First-principles data

Formula  Space group  System  expt.  Functional  Remark  Result
Ag2Br2HgI2  P1, No. 1  -  -  GFN1-xTB (tight binding)  without LO-TO splitting  highest-frequency Γ mode without LO–TO splitting 160 cm^-1
Ba2O5Tl2  Ima2, No. 46  +2.4% equibiaxial strain in (001), other strain components zero  -  HSE06  -  elastic strain energy 12.89 meV/atom; average in-plane stress (σ_xx + σ_yy)/2 (tensile > 0) 4.459 GPa
Ag2Au2BaCa  P-3m1, No. 164  pressure: 8 GPa  -  MS-B86bl  -  DOS within ~0.2 eV of E_F 0.311 states/eV per atom
CLaN2O2Y  P3m1, No. 156  -  -  r2SCAN  -  wavenumber of the lowest-lying optical phonon at the Brillouin zone centre (negative if imaginary) 104.5 cm^-1
KAgCaSeS  P-1  -  -  PBEsol  -  formation energy from the elements -1.13 eV per atom
α-cristobalite germania  -  -  GeO2 (rutile, P42/mnm): highest zone-centre phonon = 870 cm⁻¹ (single crystal, nonpolarized backscattering Raman)  PBEsol  without LO-TO splitting  highest-frequency Γ mode without LO–TO splitting 909 cm^-1
CaIInO2  C2/m, No. 12  -  -  r2SCAN+D3(BJ)-ATM  without LO-TO splitting  highest-frequency Γ mode without LO–TO splitting 561 cm^-1
niobium metal  -  uniaxial ε_[001] = +1.5%, ε_⊥ = 0  -  PET-MAD-S 1.6 (machine-learned potential)  -  elastic strain energy 1.668 meV/atom; σ (uniaxial, tension positive) 2.022 GPa
InSc2Te2Y  P4mm, No. 99  -  -  PBEsol  -  average volume per atom 25.4 A^3/atom
KSSeY  R3m, No. 160  -  -  r2SCAN  -  directionally averaged hole effective mass (harmonic mean) 0.553 m0
Ba2CdB2O6  C2/m  -  a = 9.63 Å (on the paper's own axes)  r2SCAN  -  a 9.697 Å; unit cell dimension b 5.375 Å; c-axis length 6.565 Å; density 5.582 g cm⁻³; average nearest-neighbor distance 1.714 Å; conventional-cell β 118.7 degrees
silver aluminium selenide  P-4m2, No. 115  (001) biaxial strain, ε = -1.5%  -  PET-OMAD-S (machine-learned potential)  -  elastic strain energy 1.816 meV/atom; average in-plane stress (σ_xx + σ_yy)/2 (tensile > 0) -0.832 GPa
Hf2S3Se  C2/m  -  -  HISS  -  calculated band gap 1.82 eV
Ga2InP3  I-4m2, No. 119  (001) biaxial strain, ε = -2.4%  -  HSE06  -  average volume per atom 21.4 A^3/atom
As5GaIn4  Imm2, No. 44  uniaxial ε_[100] = -3%, ε_⊥ = 0  Ga0.2In0.8As (alloy, F-43m): band gap = 0.51 eV (film, 300 K, direct; epitaxial single crystal on (100) GaAs, n = 1e17-1e18 cm-3, electroreflectance)  HSE12s  -  calculated lowest direct bandgap 0.607 eV
lithium nickelate  P2_1/c, No. 14  -  -  PBEsol  -  bulk modulus K 132 GPa
zinc-blende BeS  F-43m  -0.5% biaxial strain in the (111) plane  -  optPBE-vdW  -  calculated lowest direct bandgap 5.679 eV
Na2CdZn3AlGaSe8  P1  on the lattice of Na2CdZn3AlGaS8  -  r2SCAN  doubtful: this method may have relaxed the cell to another structure than the given one; without LO-TO splitting  highest-frequency Γ mode without LO–TO splitting 422 cm^-1
Y2NS  P63/mmc  -  -  PBEsol  -  wavenumber of the lowest-lying optical phonon at the Brillouin zone centre (negative if imaginary) 91.28 cm^-1; ρ_ab (phonon-limited, 300 K) 18.97 μΩ cm; phonon contribution to the c-axis resistivity at 300 K 118.5 μΩ cm; electron-phonon coupling strength λ 0.365; electron MFP at 300 K 6.812 nm
CuNiO2  C2/m, No. 12  (001) biaxial strain, ε = +1%  -  N12  -  DOS within ~0.2 eV of E_F 0.312 states/eV per atom; average Fermi velocity 2.413 10⁵ m/s; spin polarization near the Fermi level 89.37 %; maximum atom-resolved spin moment 1.062 μB; elastic strain energy 0.897 meV/atom; average in-plane stress (σ_xx + σ_yy)/2 (tensile > 0) 2.390 GPa
Mo4Pt3Rh  Amm2, No. 38  -  -  r2SCAN  -  ρ(300 K) 14.8 μΩ cm
AgInSn2  P4/mmm, No. 123  under +4.5% shear between [100] and [001]  -  PBEsol  -  calculated band gap 0.00 eV
CdSc3C  Pm-3m  -  -  PBEsol  -  Poisson's ratio (Voigt–Reuss–Hill average) 0.283; speed of sound (longitudinal, polycrystalline) 5.965 km/s; shear sound speed (polycrystalline) 3.280 km/s; θ_D^el 412.6 K
Ba3HgN2O  P4/mmm, No. 123  -  -  r2SCAN  -  wavenumber of the lowest-lying optical phonon at the Brillouin zone centre (negative if imaginary) 52.14 cm^-1
AgBaGaGe2  I-4m2, No. 119  -  -  rev-vdW-DF2  doubtful: it includes the strain energy of another functional's geometry  formation energy from the elements -0.37 eV per atom
Cd6S2SeTe3  P1, No. 1  -  -  PBEsol  -  directionally averaged hole effective mass (harmonic mean) 0.166 m0; arithmetic mean of the Voigt and Reuss shear moduli 15.33 GPa; Young's modulus (Voigt–Reuss–Hill average) 41.60 GPa; Poisson's ratio (Voigt–Reuss–Hill average) 0.357; speed of sound (longitudinal, polycrystalline) 3.512 km/s
L12 Au3Ni  Pm-3m, No. 221  -  -  r2SCAN  -  formation energy from the elements 0.11 eV per atom
cubic perovskite barium metasilicate  -  -  -  LDA  -  wavenumber of the lowest-lying optical phonon at the Brillouin zone centre (negative if imaginary) 211.2 cm^-1
AlInN4Sc2  Cmmm, No. 65  -  -  LDA  -  shear sound speed (polycrystalline) 5.200 km/s; θ_D^el 781.0 K
CaCdI2O2Pb  Cm, No. 8  -  -  r2SCAN  -  low-frequency dielectric constant 15.4
CuInSc2  P4/mmm, No. 123  -  -  PBEsol  -  DOS within ~0.2 eV of E_F 0.833 states/eV per atom; average Fermi velocity 2.989 10⁵ m/s; arithmetic mean of the Voigt and Reuss shear moduli 42.46 GPa; Young's modulus (Voigt–Reuss–Hill average) 109.2 GPa; elastic stiffness coefficient c11 123.9 GPa; elastic stiffness coefficient c12 60.46 GPa
Al8Ge  I4/mmm, No. 139  -  -  HSE06  -  calculated band gap 0.00 eV